First-principles data

According to r2SCAN, NbW2Mo3 (Cmm2) (+1.5% biaxial strain in the (010) plane) has an atomic volume of 16 Å³ per atom.
At the GFN1-xTB (tight binding) level, 2H-WSe2 (-1% uniaxial strain along [1-100]) shows an atomic volume of 19 Å³ per atom. Experiment gives unstrained WSe2 (P63/mmc) a volume of 20.15 Å³/atom (diffraction).
At the PBEsol level, monoclinic Ag2CO3 (-2.4% uniaxial strain along [010]) shows an atomic volume of 12 Å³ per atom. When unstrained Ag2CO3 (P21/m) is measured, the volume is 12.57 Å³/atom (diffraction).
According to PBEsol, WSi (P-6m2) has an atomic volume of 15 Å³ per atom.